SiGe2C (P-4m2, No. 115) by GFN1-xTB (tight binding) → DOS within ~0.2 eV of EF 0.092 states/eV per atom
RuNiGe2 (P21/m), -2.4% biaxial strain in the (001) plane by DFT-PBE → DOS within ~0.2 eV of EF 0.380 states/eV per atom
AlVC2 (P3m1, No. 156) by DFT-PBE → DOS within ~0.2 eV of EF 0.265 states/eV per atom
Mg2Lu (P6_3/mmc, No. 194) by WC → DOS within ~0.2 eV of EF 0.899 states/eV per atom, Voigt–Reuss–Hill shear modulus 12.53 GPa, isotropic Young's modulus in the Voigt–Reuss–Hill (VRH) scheme 33.96 GPa, single-crystal elastic constant C11 46.50 GPa, single-crystal elastic constant C12 37.28 GPa, single-crystal elastic constant C13 25.18 GPa
Ti3Zn (Pm-3m, No. 221) by PBE+SOC → DOS within ~0.2 eV of EF 1.081 states/eV per atom
Ni (nickel) by DFT-PBE → DOS within ~0.2 eV of EF 1.597 states/eV per atom, mean Fermi velocity ⟨vF⟩ 2.945 10⁵ m/s, DOS spin polarization near EF -78.96 %, largest local magnetic moment (spin contribution) 0.666 Bohr magnetons; vs experiment: ordered moment 0.6 μB (for Ni, reduced to saturation at 0 K)
WC-type molybdenum mononitride (P-6m2, No. 187) by PBE+D3(BJ) → DOS within ~0.2 eV of EF 0.545 states/eV per atom, mean Fermi velocity ⟨vF⟩ 6.258 10⁵ m/s, ΔE relative to the NiAs-type structure 92.32 meV/atom
Ru2CoNiAl4 (Cmmm), -3% biaxial strain in the (001) plane by DFT (LDA) → DOS within ~0.2 eV of EF 0.515 states/eV per atom
La2FeAlO6 (P4/mmm, No. 123), external pressure of 20 GPa by PBE+U → DOS within ~0.2 eV of EF 0.043 states/eV per atom, DOS spin polarization near EF -9.59 %
rock-salt carborundum (Fm-3m, No. 225), [111] axis strained by +3.6%, remaining dimensions unchanged by DFT-PBEsol → DOS within ~0.2 eV of EF 0.161 states/eV per atom, mean Fermi velocity ⟨vF⟩ 5.971 10⁵ m/s, energy relative to the unstrained structure 22.24 meV/atom, stress along the uniaxial loading direction (positive for tension) 22.63 GPa
ordered PtGe0.25Si0.75 (Pm, No. 6), biaxially strained by -1.2% in the (100) plane by DFT-PBE → DOS within ~0.2 eV of EF 0.248 states/eV per atom, energy relative to the unstrained structure 3.557 meV/atom, average in-plane normal stress (+ tensile, − compressive) -2.916 GPa
CsCl-type lithium auride (Pm-3m, No. 221) by AM05 → DOS within ~0.2 eV of EF 0.252 states/eV per atom, mean Fermi velocity ⟨vF⟩ 11.01 10⁵ m/s, Voigt–Reuss–Hill shear modulus 21.69 GPa, isotropic Young's modulus in the Voigt–Reuss–Hill (VRH) scheme 59.17 GPa, single-crystal elastic constant C11 78.97 GPa, single-crystal elastic constant C12 69.45 GPa
Ti3Co3GeSi2 (P-62m) by WC → DOS within ~0.2 eV of EF 0.769 states/eV per atom, largest local magnetic moment (spin contribution) 0.000 Bohr magnetons
La2Ag4ZnAl (R-3m, No. 166) by DFT (LDA) → DOS within ~0.2 eV of EF 0.546 states/eV per atom
TaWMo2As4 (Pmm2, No. 25) by vdW-DF-cx → DOS within ~0.2 eV of EF 0.522 states/eV per atom
MoReTe4, 2D sheet by DFT (LDA) → DOS within ~0.2 eV of EF 0.353 states/eV per atom
Ag2CuSn (P3m1, No. 156), external pressure of 7.5 GPa by DFT (LDA) → DOS within ~0.2 eV of EF 0.331 states/eV per atom
TiWAl (Fmm2, No. 42), -1.6% [010] uniaxial strain by DFT-PBEsol → DOS within ~0.2 eV of EF 0.826 states/eV per atom, energy relative to the unstrained structure 3.385 meV/atom, stress along the uniaxial loading direction (positive for tension) -4.038 GPa
MoReSe4 (P-6m2) by DFT-PBEsol → DOS within ~0.2 eV of EF 0.537 states/eV per atom
SrTaNb2O6 (Amm2, No. 38) by DFT-r2SCAN (remark: doubtful) → DOS within ~0.2 eV of EF 0.268 states/eV per atom
R8 Ge (R-3), +3% biaxial strain in the (0001) plane by DFT-PBEsol → DOS within ~0.2 eV of EF 0.169 states/eV per atom
WC-type niobium(III) nitride by LDA+SOC → DOS within ~0.2 eV of EF 0.121 states/eV per atom
SnSi2 (P-3m1, No. 164) by DFT-PBEsol → DOS within ~0.2 eV of EF 0.302 states/eV per atom
RuIr (P4/mmm, No. 123) by DFT-PBEsol → DOS within ~0.2 eV of EF 0.899 states/eV per atom, mean Fermi velocity ⟨vF⟩ 6.936 10⁵ m/s, ħω_p (directional average) 10.02 eV, in-plane Drude plasma frequency 10.07 eV, c-axis Drude plasma frequency 9.911 eV, directionally averaged resistivity–mean free path product 3.921 10⁻¹⁶ Ω m²